Computed values

- Hf1 O3 Pb1 [Amm2], -1.2% biaxial strain in the (100) plane: MACE-MPA-0 (machine-learned potential) volume 14.4 Å³ per atom [observed: unstrained Hf1 O3 Pb1 (Pbam): volume 13.97 Å³/atom (diffraction)]
- Ir1 Pt3 Si4 [Pm]: DFT (PBE) volume 15.1 Å³ per atom
- Cu3Au-type PdCu3: r2SCAN+rVV10 volume 12.3 Å³ per atom [observed: volume 12.56 Å³/atom (diffraction)]
- LiZnSb [P63mc]: DFT-LDA volume 18.9 Å³ per atom
- Cd1 Se1 Sn1 Te1 [P4/mmm]: DFT-LDA volume 26.1 Å³ per atom
- C2 Ta1 Ti1 [Pmm2]: DFT (PBE) volume 11.3 Å³ per atom
- Ag [Fm-3m]: DFT-LDA volume 16.3 Å³ per atom [observed: volume 17.05 Å³/atom (293 K, diffraction)]
- Pt1 Te4 W1 [P2/m]: rev-vdW-DF2 volume 26.2 Å³ per atom
- F6 Mn1 Na1 V1 [P4_2nm]: PBE+U volume 13.5 Å³ per atom
- B1 Ti1 [Pnma], -0.8% biaxial strain in the (001) plane: DFT (PBEsol) volume 10.3 Å³ per atom [observed: unstrained B1 Ti1 (Pnma): volume 10.67 Å³/atom (diffraction)]
- ε-CoSi, -1.5% biaxial strain in the (001) plane: DFT (PBE) volume 10.7 Å³ per atom
- Al5 Ta1 [P-3m1]: PET-MAD-S 1.6 (machine-learned potential) volume 16.4 Å³ per atom
- In1 O3 Sc1 [R32], -3% biaxial strain in the (0001) plane: MACE-MPA-0 (machine-learned potential) volume 12.3 Å³ per atom
- wurtzite AlSb [P63mc]: r2SCAN+D3(BJ) volume 28.9 Å³ per atom [observed: AlSb (F-43m): volume 28.86 Å³/atom (diffraction)]
- Fe1 Mn1 Pd3 Pt3 [P2/m]: DFT (PBEsol) volume 14.3 Å³ per atom
- 1T-HfSe2 [P-3m1], -3% biaxial strain in the (0001) plane: optB86b-vdW volume 23.7 Å³ per atom
- ordered Cs0.25Rb0.75H [Pm-3m], -0.75% uniaxial strain along [110]: DFT (PBE) volume 28.8 Å³ per atom
- Cd5 Mg3 S7 Se1 [P3m1]: MACE-MPA-0 (machine-learned potential) volume 25.6 Å³ per atom
- Ge2 Nd3 Ni4 Si2 [Immm]: DFT (PBE) volume 17.8 Å³ per atom
- SnSi2O6 [C2], -2% uniaxial strain along [100]: DFT-LDA volume 13.3 Å³ per atom
- O3 W1 [Pm-3m]: rev-vdW-DF2 volume 13.7 Å³ per atom [observed: O3 W1 (P21/c): volume 13.24 Å³/atom (diffraction)]
- Br1 Co2 P1 [P-6m2], -1% biaxial strain in the (0001) plane: MACE-MPA-0 (machine-learned potential) volume 15.0 Å³ per atom
- Al1 As4 Ga1 In2 [Pm], +1% biaxial strain in the (001) plane: SevenNet-0 (machine-learned potential) volume 26.9 Å³ per atom
- Co2 Pt2 Sb1 Sn1 [R3m]: DFT (PBEsol) volume 18.2 Å³ per atom
- zinc-blende GaN [F-43m], -2.4% biaxial strain in the (001) plane: DFT-LDA volume 10.9 Å³ per atom [observed: unstrained GaN (P63mc): volume 11.52 Å³/atom (diffraction)]
- K2 Mn3 O6 Rb3 [I-42d]: PBE+U volume 20.6 Å³ per atom
- rhombohedral LaAlO3 [R-3c], at 3 GPa: DFT (PBEsol) volume 10.6 Å³ per atom [observed: LaAlO3 (R-3c) at ambient pressure: volume 10.85 Å³/atom (diffraction)]
- Fe2 Ni1 Pt1 [P2/m]: DFT (PBE) volume 12.8 Å³ per atom
- Bi1 Ge1 Sb3 Te7 [P3m1], -1.5% biaxial strain in the (11-20) plane: rev-vdW-DF2 volume 31.4 Å³ per atom
- Fe1 Mn1 Ni2 [C2/m], +2% uniaxial strain along [100]: MACE-MPA-0 (machine-learned potential) (remark: not the ground state) volume 11.6 Å³ per atom
- Ta6CN2 [P312]: DFT (PBE) volume 13.6 Å³ per atom
- TiMn2 [P63/mmc], +1% biaxial strain in the (0001) plane: SevenNet-0 (machine-learned potential) volume 12.8 Å³ per atom [observed: unstrained TiMn2 (P63/mmc): volume 13.38 Å³/atom (diffraction)]